Computed values

r2SCAN run on trigonal W2InScO8 [P-3m1], at 4 GPa finished: calculated smallest direct gap = 2.907 eV
MACE-MPA-0 (machine-learned potential) run on L12-ordered Pt3Cr finished: volume = 15 Å³/atom; vs observed: volume 14.52 Å³/atom (diffraction)
r²SCAN0 run on K2MnCl5Br [I4mm] finished: largest spin moment on one atom = 3.393 μB
HSE06 run on monoclinic MoHgO4 [C2/c], biaxially strained by -1.2% in the (100) plane finished: calculated band gap = 3.5 eV
PBEsol run on tetragonal AlLiI4 [I-4] finished: elastic Debye temperature = 91.05 K
PBEsol+U run on hexagonal ZnSe, -0.5% uniaxial strain parallel to [11-20] finished: static permittivity = 10; vs observed: unstrained ZnSe (phase not stated): static permittivity 9.12 (298 K, at 10 kHz)
PET-OMAD-S (machine-learned potential) run on tetragonal W2GeSi3 [P4/nmm] finished: shear modulus (Hill average) = 161.2 GPa, Young's modulus (Hill average) = 384.3 GPa, elastic constant C11 = 433.1 GPa, elastic constant C12 = 66.06 GPa, elastic constant C13 = 98.14 GPa, elastic constant C33 = 488.7 GPa
PBEsol run on Lu3O4Br [P4/mmm] (remark: doubtful: the cell is unstable against strain in DFT) finished: elastic constant C11 = 194.9 GPa, elastic constant C12 = 74.77 GPa, elastic constant C13 = 19.19 GPa, elastic constant C33 = 92.64 GPa, elastic constant C44 = -11.90 GPa
SevenNet-l3i5 (machine-learned potential) run on trigonal AlNaRb2F6 [P-3m1] finished: shear modulus (Hill average) = 8.52 GPa, Young's modulus (Hill average) = 21.53 GPa, elastic constant C11 = 33.44 GPa, elastic constant C12 = 10.74 GPa, elastic constant C13 = -1.25 GPa, elastic constant C33 = 53.72 GPa
HSE06 run on orthorhombic Ti4C3 [Cmmm] finished: calculated band gap = 0.0 eV
GW (G₀W₀@PBEsol) run on tetragonal ZrO2 [P42/nmc], biaxially strained by -2% in the (100) plane finished: calculated band gap = 5.5 eV; vs observed: unstrained ZrO2 (tetragonal, P42/nmc): band gap 5.8 eV
GFN1-xTB (tight binding) run on rhombohedral B2NP [R3m] finished: hole mass (harmonic mean over directions) = 0.321 m_e, shear modulus (Hill average) = 170.8 GPa, Young's modulus (Hill average) = 404.6 GPa, elastic constant C11 = 412.3 GPa, elastic constant C12 = 83.89 GPa
DD-r²SCANH run on hexagonal MgSnSe2 [P63mc] finished: calculated smallest direct gap = 2.391 eV
r²SCAN+D3(BJ) run on GaIn3As4 [P-3m1] (remark: doubtful) finished: density of states within about 0.2 eV of the Fermi level = 0.346 states/eV per atom
LDA run on YHBrI [R3m] finished: mean electron mass = 0.97 m_e
PBEsol run on tetragonal AlB4N5 [I-4] finished: mean electron mass = 0.41 m_e